{"formula": "BaGd", "sg": "Pm-3m, no. 221", "case": "biaxially strained by -1% in the (001) plane", "xc": "SevenNet-0 (machine-learned potential)", "volume [Å3/atom]": 46.8}
{"formula": "LiSbS2", "sg": "C2/c, no. 15", "xc": "PBEsol", "volume [Å3/atom]": 19.7}
{"formula": "β-quartz silicon dioxide", "case": "at a pressure of 5 GPa", "xc": "non-SCC DFTB (tight binding)", "volume [Å3/atom]": 12.6, "expt.": "SiO2 (P6222) at ambient pressure: volume 13.23 Å³/atom (diffraction)"}
{"formula": "WVS2Se2", "sg": "P3m1, no. 156", "case": "at a pressure of 1.5 GPa", "xc": "PBE+D3(BJ)", "volume [Å3/atom]": 17.8}